DFT results

Formula & Symmetry & Case & Method & Remark & Result & experiment \\
\hline
L12 PtFe3 & - & (110)-plane biaxial strain: -2.4% & HSE06 hybrid DFT & - & density of states within about 0.2 eV of the Fermi level 0.314 states/eV per atom; spin polarisation near the Fermi level -39.98 %; largest spin moment on one atom 3.350 μB & unstrained PtFe3 (Cu3Au type, Pm-3m): ordered moment 2.7 μB (for Fe, 4.2 K, atomically ordered) \\
CoZnP2O7 & P1 & - & r2SCAN meta-GGA & - & largest spin moment on one atom 2.633 μB & - \\
SrBaLi2Sb2 & P-4m2 & - & HSE06 hybrid DFT & - & mean electron mass 0.97 m_e & - \\
Ga2InLuN4 & P3m1 & - & PET-OMat-S (machine-learned potential) & - & lowest optical phonon at the zone centre (negative if imaginary) 53.78 cm⁻¹; mean lattice thermal conductivity at 300 K 30.63 W/(m K); lattice thermal conductivity across the c axis at 300 K 38.31 W/(m K); lattice thermal conductivity along the c axis at 300 K 15.29 W/(m K); mean lattice thermal conductivity at 300 K with a single isotope of each element 31.34 W/(m K) & - \\
RuCo2Ag & P3m1 & at 3 GPa & DFT (PBEsol) & - & lowest optical phonon at the zone centre (negative if imaginary) 71.05 cm⁻¹ & - \\
PbCa2Se3 & P-3m1 & - & r2SCAN meta-GGA & - & energy of formation -1.76 eV/atom & - \\
Hf3Zr3As3P2N & Cm & - & r2SCAN meta-GGA & - & mean distance from P to its 6 nearest neighbours 2.554 Å; mean distance from N to its 6 nearest neighbours 2.390 Å & - \\
Ba2SH2 & P-3m1 & - & r2SCAN+D3(BJ) & - & lowest optical phonon at the zone centre (negative if imaginary) 72.71 cm⁻¹; mean electronic relative permittivity 3.900; long-wavelength refractive index (mean over directions) 1.975; birefringence (extraordinary less ordinary index) 0.007 & - \\
Zr2HfO6 & Cm & - & SevenNet-l3i5 (machine-learned potential) & - & volume 14.1 Å³/atom & - \\
InSrS2Cl & C2/m & - & SCAN+rVV10 & - & computed band gap 2.16 eV & - \\
PtTi2N & R-3m & - & WC & - & density of states within about 0.2 eV of the Fermi level 0.589 states/eV per atom; mean Fermi velocity 3.390 10⁵ m/s & - \\
Ir7Ni & Fm-3m & - & DFT (PBEsol) & without LO-TO splitting & top optical phonon 217 cm-1 & - \\
AlCd4Ir4B & C2/m & - & BEEF-vdW & - & energy of formation -0.14 eV/atom & - \\
In2RaH6 & R3m & - & DFT (PBEsol) & doubtful & hole mass (harmonic mean over directions) 0.968 m_e & - \\
AgTlInAlF6 & F-43m & - & r2SCAN meta-GGA & doubtful & hole mass (harmonic mean over directions) 1.880 m_e & - \\
Al2CuAg3 & P3m1 & - & HSE06 hybrid DFT & - & density of states within about 0.2 eV of the Fermi level 0.224 states/eV per atom & - \\
Ca4TiSiO8 & Cmmm & - & MS2 & doubtful: it includes the strain energy of another functional's geometry & energy of formation -3.19 eV/atom & - \\
Li5PO & P4/mmm & - & DFT-LDA & - & computed band gap 0.42 eV & - \\
FeTaTeSe2 & Pm & - & HSE12 & not the ground state & largest spin moment on one atom 3.328 μB & - \\
Al2ScRb3Sb3H3 & R3 & - & r2SCAN+D3(BJ)-ATM & doubtful & hole mass (harmonic mean over directions) 1.119 m_e & - \\
AlAg2La3 & P-3m1 & - & HSE06 hybrid DFT & - & computed band gap 0.00 eV & - \\
Zr2TiN3 & Immm & - & DFT (PBEsol) & without LO-TO splitting & top optical phonon 572 cm-1 & - \\
ordered Ge0.375Si0.625 & P-4m2 & - & rev-vdW-DF2 & - & computed band gap 0.49 eV & - \\
Al5In2Sb4As3 & R3m & external pressure of 2 GPa & DFT (PBEsol) & without LO-TO splitting & top optical phonon 374 cm-1 & - \\
MgCa2AsClI2 & Pm & - & PET-MAD-S 1.6 (machine-learned potential) & - & volume 36.8 Å³/atom & - \\
Fe5Mo & C2/m & lattice parameters set to MoCr5 values & r2SCAN meta-GGA & doubtful; without LO-TO splitting & top optical phonon 312 cm-1 & - \\
Zr2CoNi & P21/m & - & DFT (PBEsol) & - & elastic Debye temperature 290.1 K & - \\
LiSr2NTe & P4/mmm & - & r2SCAN meta-GGA & - & computed smallest direct gap 0.422 eV & - \\
HgAg2SiSTe3 & Cm & - & r2SCAN+SOC & - & hole mass (harmonic mean over directions) 0.224 m_e & - \\
ZrCuAl & P-6m2 & - & r2SCAN meta-GGA & - & computed band gap 0.00 eV & - \\
post-perovskite MgGeO3 & - & (100)-plane biaxial strain: -1% & TPSS & - & computed band gap 2.70 eV & unstrained MgGeO3 (Pbca): optical gap 5.68 eV (polycrystal, 295 K, diffuse reflectance) \\
SnNi2Sb & P-6m2 & - & r2SCAN meta-GGA & - & lattice constant a 3.937 Å; lattice constant c 5.063 Å; density 8.744 g/cm³; mean distance to the nearest neighbour 2.552 Å; mean distance from Ni to its 8 nearest neighbours 2.584 Å & - \\